r2SCANh gives the F_O defect in cuprite cuprous oxide (12.5% F) (remark: doubtful: the moment doesn't fit the electron count, so bands are partly filled on this k-mesh) a calculated largest spacing between adjacent energy levels near the Fermi level of 0.518 eV, a calculated HOMO-LUMO gap of 0.000 eV, a total magnetization of the cell of 0.750 Bohr magnetons and a maximum local spin moment of 0.046 Bohr magnetons. Experiment gives undoped Cu2O (Pn-3m) a band gap of 2.1 eV (direct). HSEsol predicts that the Vac_Si (q = 0) defect (site 1 of 4) in TiSi4C5 (R3m) (40-atom cell) has a calculated largest spacing between adjacent energy levels near the Fermi level of 1.316 eV and a calculated HOMO-LUMO gap of 1.316 eV. r2SCAN+rVV10 gives P substituting for O in ZnO (P42/mnm) (under +3% of biaxial strain in the (001) plane, 1 in 16) a calculated largest spacing between adjacent energy levels near the Fermi level of 0.486 eV and a calculated HOMO-LUMO gap of 0.000 eV. When undoped ZnO (hexagonal) is measured, the band gap is 3.3 eV (298 K, direct, approximate). DFT (r2SCAN) predicts that the As_Se defect in chalcopyrite copper gallium diselenide (under +1.2% of biaxial strain in the (001) plane, 25% As) has a calculated largest spacing between adjacent energy levels near the Fermi level of 0.664 eV and a calculated HOMO-LUMO gap of 0.000 eV. As measured, undoped CuGaSe2 (I-42d) has a band gap of 1.64 eV. DFT-PBE gives zinc blende tin carbide a calculated largest spacing between adjacent energy levels near the Fermi level of 0.640 eV and a calculated HOMO-LUMO gap of 0.640 eV. HSE06@PBE gives a neutral Sn-on-Ge antisite in Sn2GeSiO8 (P2) (48-atom cell) a calculated largest spacing between adjacent energy levels near the Fermi level of 4.122 eV and a calculated HOMO-LUMO gap of 4.122 eV. DFT (LDA) gives the Cu_i (q = 0) defect in galena (lead sulfide) (Fm-3m) (32-atom cell) a calculated largest spacing between adjacent energy levels near the Fermi level of 0.256 eV and a calculated HOMO-LUMO gap of 0.000 eV. Experimentally, undoped PbS (NaCl type, Fm-3m) has a band gap of 0.42 eV. hybrid DFT (HSE06) predicts that ordered Mg0.5Zn0.5O (P3m1) has a calculated largest spacing between adjacent energy levels near the Fermi level of 3.246 eV and a calculated HOMO-LUMO gap of 3.246 eV. Experiment gives Mg0.5Zn0.5O (alloy) a band gap of 4.5 eV (film). LAK gives the Vac_S (q = 0) defect (4-fold site) in HfGeZr2S8 (P-42m) (24-atom cell) a calculated largest spacing between adjacent energy levels near the Fermi level of 1.321 eV and a calculated HOMO-LUMO gap of 1.321 eV. HSE06@PBE gives the Cd_Zn (q = 0) defect in MgCdZnO3 (P3m1) (24-atom cell) a calculated largest spacing between adjacent energy levels near the Fermi level of 2.422 eV and a calculated HOMO-LUMO gap of 2.422 eV. PBE0@PBE predicts that Ga5AlPAs5 (Pm) has a calculated largest spacing between adjacent energy levels near the Fermi level of 1.992 eV and a calculated HOMO-LUMO gap of 1.992 eV. DFT (r2SCAN) predicts that Ga substituting for Sn in alpha-PbO2-type SnO2 (Pbcn) (1 in 8) has a calculated largest spacing between adjacent energy levels near the Fermi level of 1.610 eV and a calculated HOMO-LUMO gap of 0.498 eV. In experiments on SnO2 (Pbcn), the band gap is 3.74 eV (film, optical transmission). DFT-PBE gives B substituting for Si (site 1 of 2) in MgSiO3 (Imm2) (1 in 6) a calculated largest spacing between adjacent energy levels near the Fermi level of 4.241 eV and a calculated HOMO-LUMO gap of 0.000 eV. Measurements on undoped MgSiO3 (enstatite, Pbca) find a band gap of 8.8 eV (300 K, normal-incidence specular reflectance). hybrid DFT (HSE06) gives the Mg_Al defect in YAlO3 (yttrium orthoaluminate) (R32) (1 in 8) a calculated largest spacing between adjacent energy levels near the Fermi level of 5.331 eV, a calculated HOMO-LUMO gap of 0.197 eV, a total magnetization of the cell of 1 Bohr magnetons and a maximum local spin moment of 0.166 Bohr magnetons. HSE06@PBE predicts that a neutral Se vacancy in Mo2S3Se (P-3m1) (36-atom cell) has a calculated largest spacing between adjacent energy levels near the Fermi level of 0.825 eV and a calculated HOMO-LUMO gap of 0.825 eV. In the lab, Mo2S3Se (alloy, P63/mmc) shows an optical gap of 1.79 eV (1 layer, photoluminescence). hybrid DFT (HSE06) gives the Y_i (q = 0) defect in A-type yttrium oxide (30-atom cell) a calculated largest spacing between adjacent energy levels near the Fermi level of 4.447 eV and a calculated HOMO-LUMO gap of 0.000 eV. As measured, undoped Y2O3 (cubic, Ia-3) has a band gap of 5.6 eV.